Task: estimate the DFT-PBEsol result for VH2 [Fm-3m, #225] (using the TiH2 cell parameters).
Answer: density of states within about 0.2 eV of the Fermi level 0.572 states/eV per atom, mean Fermi velocity 3.015 10⁵ m/s and largest spin moment on one atom 0.000 μB

Task: estimate the revPBE result for HfSn3O8 [P-4m2, #115].
Answer: volume 12.2 Å³ per atom

Task: estimate the HSE06@PBE result for rutile GeO2 ([110], [001] shear strain component = +1.12%).
Answer: calculated band gap 3.43 eV
As measured, unstrained GeO2 (rutile, P42/mnm) has a band gap of 4.68 eV.

Q: What does DFT (r2SCAN) give for MgInAlO4 [R3m, #160]?
A: The lowest optical phonon at the zone centre (negative if imaginary) is 124.0 cm⁻¹.

Q: What does DFT-PBEsol give for CsPbI3 [Pm-3m]?
A: The volume is 48.5 Å³ per atom.
Experiment gives CsPbI3 (Pnma) a volume of 44.39 Å³/atom (293 K, diffraction).

Q: What does vdW-DF give for Ni3Cu3Sn2 [Pmm2, #25] (biaxially strained by +3% in the (100) plane)?
A: The density of states within about 0.2 eV of the Fermi level is 0.551 states/eV per atom.

Q: What does PET-OMat-S (machine-learned potential) give for bcc Sn [Im-3m]?
A: The elastic constant C11 is 28.22 GPa, the elastic constant C12 is 38.19 GPa and the elastic constant C44 is 8.86 GPa.

Q: What does DFT (LDA) give for Mo2Ir [Fm-3m, #225] (at 3 GPa)?
A: The volume is 17.3 Å³ per atom.